DFT (PBEsol) gives SrMgNiPdSi₂ (space group P2/c, #13) ((2+2) SL) a formation energy from the elements of -0.61 eV/atom.

vdW-DF2 gives InCrFBrCl (space group Pmmm, #47) ((1+1) SL) a magnetic moment of 0.80 μB per atom.

r2SCAN meta-GGA gives LaYCd₆ (space group P4/mmm, #123) ((1+1) SL) a near-Fermi-level density of states (DOS, window half-width ≈ 0.4 eV) of 0.327 states/eV per atom.

r2SCAN meta-GGA predicts that GaP (space group P42/mnm) has a hole eff. mass (directional harmonic avg.) of 0.324 m_0. When GaP (sphalerite, F-43m) is measured, the hole mass is 0.67 m_e.

DFT-LDA gives a sheet of GeP (bilayer, parallel stacking, P over P) an electron affinity of 4.88 eV.

vdW-DF-cx gives VAu₂ (space group Immm, #71) a near-Fermi-level density of states (DOS, window half-width ≈ 0.4 eV) of 1.017 states/eV per atom, a spin polarisation of the electronic states near the Fermi level of 65.96 % and a largest atomic spin magnetic moment of 1.600 μ_B.

DFT (PBEsol) gives Pt₂Si (space group I4/mmm, #139) a volume per atom of 15.3 Å³/atom. Experimentally, it has a volume of 15.49 Å³/atom (diffraction).

HSE06 hybrid DFT predicts that ordered NiZn₀.₅Hg₀.₅Ga (space group Pmmm, #47) ((1+1) SL) (remark: doubtful: it includes the strain energy of another functional's geometry) has a formation energy from the elements of -0.19 eV/atom.

DFT (PBEsol) gives HfFe2Al (space group Fm-3m) a magnetic moment of 0.22 μB per atom.

r2SCAN meta-GGA predicts that Ga2AlInO4 (space group R-3m) (1 + 1 superlattice) has a near-Fermi-level density of states (DOS, window half-width ≈ 0.4 eV) of 0.061 states/eV per atom.

AM05 gives FeNi₂ (space group P-3m1, #164) a near-Fermi-level density of states (DOS, window half-width ≈ 0.4 eV) of 1.078 states/eV per atom, a spin polarisation of the electronic states near the Fermi level of -44.64 % and a largest atomic spin magnetic moment of 2.468 μ_B.

DFT-LDA predicts that ordered Ba₀.₅Sr₀.₅Pb₂ (space group P2/m, #10) ((1+1) SL) has a volume per atom of 33.9 Å³/atom.

DFT (PBEsol) predicts that ordered InAs₀.₅P₀.₅ (space group P4/nmm, #129) ((2+2) SL) has a formation energy from the elements of -0.04 eV/atom.

DFT (PBEsol) gives GdErB₃C₂ (space group Pmmm, #47) ((2+2) SL) an average distance between Er and its 10 nearest neighbours of 2.628 Å.

r²SCAN+rVV10 gives LuTaS4 (space group P2/m) (remark: doubtful: it includes the strain energy of another functional's geometry) a formation energy from the elements of -1.60 eV/atom.

MACE-MPA-0 (machine-learned potential) gives Co2ZrSiGe (space group Cmmm) (1 + 1 superlattice) a volume per atom of 14.1 Å³/atom.